{"formula": "ZnSe (zinc selenide)", "measured": "volume = 22.76 Å³/atom (diffraction)", "xc": "DFT (r2SCAN)", "V/N [Å³/atom]": 22.7}
{"formula": "AlB₂N₃", "sg": "P3m1", "case": "-0.5% [112̄0] uniaxial strain", "xc": "DFT (PBEsol)", "total energy per atom referenced to zero strain [meV/atom]": 0.305, "tension-positive uniaxial stress [GPa]": -2.535}
{"formula": "Cd₂Pd", "sg": "I4/mcm", "xc": "DFT-LDA", "calculated band gap [eV]": 0.00}
{"formula": "GaLi₂Mg", "sg": "Fm3̄m", "xc": "DFT (PBEsol)", "lowest optical phonon frequency at Γ (imaginary shown as negative) [cm⁻¹]": 151.7, "electron-phonon coupling constant λ": 0.456, "electronic mean free path at T = 300 K [nm]": 10.35}
{"formula": "CGe₆Si", "sg": "P3m1", "case": "under biaxial strain of +1.5% in the (0001) plane", "xc": "PET-OMAD-S (machine-learned potential)", "total energy per atom referenced to zero strain [meV/atom]": 4.414, "⟨σ∥⟩ (tension positive) [GPa]": 2.350}
{"formula": "Sc5Co4Ni", "sg": "P4/mmm", "case": "+2.4% uniaxial strain along [100], other dimensions held", "xc": "SevenNet-l3i5 (machine-learned potential)", "lowest optical phonon frequency at Γ (imaginary shown as negative) [cm⁻¹]": 43.44}
{"formula": "PbHgSSe", "sg": "P3m1", "xc": "PET-OMAD-S (machine-learned potential)", "remark": "without LO-TO splitting", "ω_max(Γ) [cm⁻¹]": 282}
{"formula": "Mg₂O₄Zr", "sg": "Pbam", "xc": "HSE06+BSE", "binding energy of the first direct exciton [eV]": 0.734, "lowest optically allowed excitonic transition energy [eV]": 4.902, "BSE refractive index at 589 nm": 1.970}
{"formula": "GaNb₆Ti", "sg": "Amm2", "xc": "DFT (PBEsol)", "Debye temperature ΘD from the average sound velocity [K]": 286.7}
{"formula": "Ag₂CaSe₂", "sg": "P3̄m1", "xc": "DFT (PBEsol)", "lowest optical phonon frequency at Γ (imaginary shown as negative) [cm⁻¹]": 65.33}
{"formula": "CdPbSn₂Te₄", "sg": "P2/m", "case": "-0.8% [001] uniaxial strain", "xc": "SCAN", "calculated band gap [eV]": 0.00}
{"formula": "Ag₃As₄AuCa₄", "sg": "Imm2", "xc": "DFT (r2SCAN)", "lowest optical phonon frequency at Γ (imaginary shown as negative) [cm⁻¹]": -26.08}
{"formula": "BaSr2ZnSi2O8", "sg": "P-3m1", "case": "-1.5% biaxial strain in the (11-20) plane", "xc": "DFT (r2SCAN)", "a [angstrom]": 5.461, "unit-cell parameter c [angstrom]": 6.924, "density [g/cm^3]": 5.150, "mean nearest-neighbour (NN) spacing [angstrom]": 1.836, "shortest O–neighbor distance in the first coordination shell [angstrom]": 1.593, "maximum first-shell bond length around oxygen [angstrom]": 1.641}
{"formula": "HgMgZnS3", "sg": "Cm", "xc": "DFT-LDA", "remark": "doubtful: it includes the strain energy of another functional's geometry", "mixing energy relative to HgZn₂S₃ and HgMg₂S₃ in the R3m structure [meV/atom]": 9.000}
{"formula": "Ta4Ge3Sn", "sg": "R3m", "xc": "r2SCAN+SOC", "density of states N(E) averaged over approximately EF ± 0.2 eV [states/eV per atom]": 0.624}
{"formula": "MoSiW₂", "sg": "Ama2", "xc": "optB88-vdW", "V/N [Å³/atom]": 15.1}